formula & symmetry & method & remark & result & observed \\
\hline
TlMn2Br6 & P-31m & r2SCAN+U+rVV10 & - & ab-plane effective electron mass 0.66 m_0; electron effective mass along the c axis 0.54 m_0 & - \\
CoNi2 & I41/amd & DFT (r2SCAN) & - & local magnetic moment on Co 2.03 Bohr magnetons & - \\
Li2Mg3TiO6 & C2/m & DFT (r2SCAN) & - & valence-band hole effective mass at an angle of 6° to the reciprocal axis c* 0.94 m_0; hole effective mass at 6 degrees from the crystallographic a direction 2.2 m_0; b-axis hole effective mass 4.4 m_0 & - \\
NaRaY(BO$_3$)$_2$ & R$\bar{3}$, #148 & r2SCAN shifted to the HSE06 gap & - & direct absorption edge (α = 1 μm⁻¹) 6.21 eV; calculated absorption edge offset above E$_g$ 0.97 eV; direct absorption edge (α = 10 μm⁻¹) 7.25 eV; direct contribution to the absorption coefficient at 589 nm 0.00 per μm; limiting efficiency of a 0.5-micrometre-thick solar cell based on the direct absorption spectrum 0.0 % & - \\
Hf2PtP & P21/m & DFT (r2SCAN) & - & V$_{zz}$ at the P nucleus 2.45 ×10²¹ V/m²; EFG asymmetry (P) 0.88 & - \\
PbSnV$_2$O$_8$ & C2/m, #12 & DFT (r2SCAN) & - & V$_{zz}$ at the Pb nucleus -17.7 ×10²¹ V/m²; EFG asymmetry (Pb) 0.90; V$_{zz}$ at the Sn nucleus 2.01 ×10²¹ V/m²; EFG asymmetry (Sn) 0.86; V$_{zz}$ at the V nucleus 1.49 ×10²¹ V/m²; EFG asymmetry (V) 0.45 & - \\
TlAuSe & Pmma, #51 & r2SCAN+rVV10 & - & n(Tl 6s) per atom summed over filled states 1.9; Tl 6s-band center vs. VBM (occupied states) -4.84 eV; n(Tl 6p) per atom summed over filled states 1.1; n(Au 5d) per atom summed over filled states 9.5; Au 5d-band center vs. VBM (occupied states) -3.87 eV; n(Se 4p) per atom summed over filled states 4.5 & - \\
Li$_8$PuO$_6$ & R$\bar{3}$, #148 & r2SCAN+U & - & unsigned on-site spin magnetic moment (Pu, w/ SOC) 3.40 Bohr magnetons; total spin mag. moment incl. SO coupling 3.84 μB per formula unit & - \\
Sr$_3$In$_2$Ga$_9$ & Immm, #71 & DFT (r2SCAN) & - & wavelength at the reflectance minimum 670 nm; minimum reflectance of the dip 59 % & - \\
Ni$_9$SnSi$_2$ & P4/mmm, #123 & DFT (r2SCAN) & metallic, and in good metals electrons carry most of the heat & ratio of bulk modulus to shear modulus 2.11; compressional wave velocity 6.38 km s⁻¹; transverse acoustic velocity 3.44 km s⁻¹; average speed of sound 3.84 km s⁻¹; T$_D$ 512 K; glass limit of κ$_{lat}$ 1.5 W/(m·K) & - \\
C$_2$H$_8$N$_2$S$_2$Zn$_2$ & Pbca, #61 & r2SCAN+rVV10 & - & mean net atomic charge of N from Bader analysis -1.17 e; mean net atomic charge of H from Bader analysis 0.22 e; mean net atomic charge of Zn from Bader analysis 0.99 e; mean net atomic charge of C from Bader analysis 0.35 e; mean net atomic charge of S from Bader analysis -1.04 e & - \\
Bi$_4$Sb$_2$S$_9$ & C2/c, #15 & r2SCAN+rVV10 shifted to the HSE06 gap & - & calculated absorption edge offset above E$_g$ 0.40 eV; direct absorption edge (α = 10 μm⁻¹) 2.46 eV; direct contribution to the absorption coefficient at 589 nm 0.00 per μm; limiting efficiency of a 0.5-micrometre-thick solar cell based on the direct absorption spectrum 13.1 % & - \\
C$_{16}$H$_{16}$BrNO$_3$ & P$\bar{1}$, #2 & r2SCAN+rVV10 & - & mean net atomic charge of C from Bader analysis 0.24 e; mean net atomic charge of H from Bader analysis 0.06 e; mean net atomic charge of O from Bader analysis -1.16 e; mean net atomic charge of N from Bader analysis -1.30 e; mean net atomic charge of Br from Bader analysis -0.11 e & - \\
CeHICl & P6$_3$mc, #186 & r2SCAN+rVV10 shifted to the HSE06 gap & - & ordinary refractive index at 589 nm 1.98; refractive index along the c axis at 589 nm 1.92 & - \\
SrPaUS6 & P-31c & r2SCAN+rVV10 & - & E above hull 45 meV atom⁻¹; cohesive energy E$_c$ 5.52 eV atom⁻¹; volumetric mass density 4.91 g/cm3; formation energy E$_f$ calculated with spin–orbit coupling (SOC) -1.840 eV atom⁻¹ & - \\
double perovskite Cs$_2$CuSbCl$_6$ & - & r2SCAN + spin-orbit coupling & - & spin splitting ΔE$_{VB}$ 0.00 meV; VB spin-splitting coefficient α 0.00 eV Å; spin-orbit-induced spin splitting in the conduction band 0.00 meV; conduction band spin splitting parameter α$_c$ 0.00 eV Å & - \\
CaScO(BO$_3$) & Pnma, #62 & r2SCAN + spin-orbit coupling & - & spin splitting ΔE$_{VB}$ 0.00 meV; VB spin-splitting coefficient α 0.00 eV Å; spin-orbit-induced spin splitting in the conduction band 0.00 meV; conduction band spin splitting parameter α$_c$ 0.00 eV Å & - \\
La$_2$Pd$_3$Si$_5$ & Ibam, #72 & DFT (r2SCAN) & - & shortest Pd–Si distance 2.47 Å; shortest La–Si distance 3.14 Å & - \\
Rb$_3$AsF$_6$ & R3, #146 & hybrid DFT (HSE06) & - & calculated energy gap 6.5 eV & - \\
La$_2$NiCuBi$_4$ & P$\bar{4}$m2, #115 & r2SCAN+rVV10 & - & average interband dielectric loss factor ε″ over the 800–2500 nm band 24 & - \\
Li$_2$Mo$_3$S$_4$ & P1, #1 & DFT (r2SCAN) & - & E(VB) − E(VB−1) 0.02 eV & - \\
C$_{13}$H$_{20}$ClGaN$_2$O$_2$ & P$\bar{1}$, #2 & r2SCAN + spin-orbit coupling & - & spin splitting ΔE$_{VB}$ 0.00 meV; VB spin-splitting coefficient α 0.00 eV Å; spin-orbit-induced spin splitting in the conduction band 0.00 meV; conduction band spin splitting parameter α$_c$ 0.00 eV Å & - \\
ZnScInTe3 & Cmcm & r2SCAN+rVV10 & - & a-axis electron effective mass 0.50 m_0; electron effective mass along the b axis 0.59 m_0; electron effective mass along the c axis 0.77 m_0 & - \\
Y$_3$GeS$_2$ & Immm, #71 & DFT (r2SCAN) & - & L* 62; color coordinate a* 0.00; CIE b* 1; colour coordinate C* (CIELAB) 1 & - \\
NaSbP$_2$S$_6$ & P2$_1$, #4 & DFT (r2SCAN) & - & electron effective mass along the b axis 1.8 m_0; electron effective mass at 11° from [10$\bar{1}$] 5.4 m_0; electron effective mass at 10° from [101] 8.9 m_0 & - \\
Zr2Ni3AuAl2 & P3m1 & DFT (r2SCAN) & - & bulk modulus 159 GPa & - \\
CaPdSb & Pnma, #62 & DFT (r2SCAN) & - & volume 23 Å³/atom & - \\
CaYNi$_2$As$_2$ & P$\bar{3}$m1, #164 & DFT (r2SCAN) & - & average interband dielectric loss factor ε″ over the 800–2500 nm band 23 & - \\
Sc2NiAg & P4/mmm & DFT (r2SCAN) & - & n(Sc 3d) per atom summed over filled states 1.9; barycentre of the filled part of the Sc 3d band referenced to the Fermi energy -1.94 eV; n(Ni 3d) per atom summed over filled states 8.9; barycentre of the filled part of the Ni 3d band referenced to the Fermi energy -2.13 eV; n(Ag 4d) per atom summed over filled states 9.7; barycentre of the filled part of the Ag 4d band referenced to the Fermi energy -5.37 eV & - \\
alpha-strontium manganese trioxide & P6$_3$/mmc, #194 & hybrid DFT (HSE06) & - & calculated smallest direct band-gap energy E$_g$,dir 3.51 eV & SrMnO3 (4H hexagonal perovskite, P63/mmc): band gap = 2.5 eV (film, UV-Vis transmission) \\
W$_2$Rh$_5$Pt & Amm2, #38 & DFT (r2SCAN) & - & shortest W–Rh distance 2.68 Å; shortest Rh–Rh distance 2.69 Å; shortest W–Pt distance 2.71 Å & - \\
Cs2BiTe3 & Cmcm & r2SCAN+rVV10 & - & bismuth 6s density of states at the Fermi energy per eV per bismuth atom 0.012; bismuth 6p density of states at the Fermi energy per eV per bismuth atom 0.078; tellurium 5s density of states at the Fermi energy per eV per tellurium atom 0.004; tellurium 5p density of states at the Fermi energy per eV per tellurium atom 0.18 & - \\